Calculated properties

Calculations on YScAg4 (space group C2/m) with vdW-DF-cx yield a calculated bandgap of 0.0 eV. With GGA-PBEsol, we obtain for B6P2AsSb3 (space group P3m1) a softest optical mode frequency at q = 0 (negative if unstable) of 63.04 1/cm. With GGA-PBEsol, we obtain for CaRhP (space group P63/mmc) a C33 of 99.61 GPa, a C44 of 31.58 GPa, a ν (Hill average) of 0.350, a longitudinal sound velocity vl (polycrystalline) of 5.314 km s⁻¹, a polycrystalline shear wave velocity of 2.555 km s⁻¹ and a Debye temperature (elastic) of 320.1 K. Calculations on Na2BaSnBr6 (space group R3) with GGA-PBEsol yield an arithmetic mean of the Voigt and Reuss shear moduli of 5.35 GPa, a Young's modulus (Voigt–Reuss–Hill average) of 14.54 GPa, a C11 of 24.83 GPa, a C12 of 15.69 GPa and a C13 of 13.59 GPa. Calculations on Hf3Te2 (space group I4/mmm) (uniaxially strained by +3% along [100]) with LDA yield an average volume per atom of 23 Å³ per atom. With r²SCAN, we obtain for LaLuScAu3 (space group I4/mmm) an electronic DOS in a window of about ±0.4 eV centered on the Fermi energy of 0.720 states/eV per atom. With rVV10, we obtain for WVMo2S8 (space group P-6m2) (remark: without LO-TO splitting) a highest Γ-point phonon frequency of 440 1/cm. As measured, CdSnO3 (Pnma) has a band gap of 3.0 eV (powder). Calculations on CdSnO3 (space group Pnma) with DD-r2SCANH yield a calculated lowest direct bandgap of 3.400 eV. Calculations on ZnIn2S2Se2 (space group P1) (at 6 gigapascals) with PET-OMat-S+D3(BJ) (machine-learned potential) yield a softest optical mode frequency at q = 0 (negative if unstable) of 68.84 1/cm. With PET-OMat-S (machine-learned potential), we obtain for Co3PdMn4 (space group Im-3m) a K0 of 200 GPa. With SevenNet-l3i5 (machine-learned potential), we obtain for NbCoNiAl (space group F-43m) (at 6 gigapascals) a softest optical mode frequency at q = 0 (negative if unstable) of 18.37 1/cm. With PET-OMat-S (machine-learned potential), we obtain for OsTlCl6 (space group R-3m) (remark: doubtful: it relaxed to a cell whose proportions differ from the given one's by over 8%) an average volume per atom of 32 Å³ per atom.